First-principles data

Formula; Symmetry; Theory; Formation energy [eV/atom]; experiment
Sr3N2; #167; DFT-r2SCAN; -0.65; Sr3N2 (phase not stated): formation enthalpy = -0.792 eV/atom (298 K)
Ti4CO2; #139; r²SCAN+rVV10; -1.94; -
SrNi4BeSi3; #63; DFT-r2SCAN; -0.54; -
CuGa2RhS5; #160; r²SCAN+rVV10; -0.65; -
BN; #186; DFT-r2SCAN; -1.32; BN (phase not stated): formation enthalpy = -254.4 kJ/mol, or -1.318 eV/atom (298 K)
CaIn3Ge4; #229; DFT-r2SCAN; 0.07; -
CoTeO4; #109; r²SCAN+U; -1.22; -
Sn3Si; #229; DFT-r2SCAN; 0.35; -
Ti2Te3; #12; r²SCAN+rVV10; -0.85; -
Ba2ScSbO6; #225; DFT-r2SCAN; -2.95; -
BaB5O4; #31; DFT-PBEsol; -1.95; -
Ba2Y2S5; #12; DFT-r2SCAN; -2.39; -
ZrO(NO3)2; P-31c; r²SCAN+rVV10; -1.11; -
Cs3MgInSn3; P212121; HSEsol; -0.26; -
Ag2CdSiS4; #31; r²SCAN+rVV10; -0.56; -
La4AsO2; I4/mmm; r²SCAN+rVV10; -2.15; -
MgHfZn2; #166; DFT-r2SCAN; -0.19; -
NiPd2O3; #131; r²SCAN+U; -0.73; -
TiSbTe4; #147; r²SCAN+rVV10; -0.44; -
BaOsO3; P63/mmc; DFT-PBEsol; -1.83; -
Au2Si3Bi; #1; DFT-r2SCAN; 0.04; -
ZrNb2C2; #71; DFT-r2SCAN; -0.74; -
FeI2; C2/m; r²SCAN+U+rVV10; -0.43; FeI2 (P-3m1): formation enthalpy = -118.1 kJ/mol (powder, 298.15 K, solution calorimetry in aqueous KBr and Br2)
NiMo2O7; #14; r²SCAN+U+rVV10; -1.75; -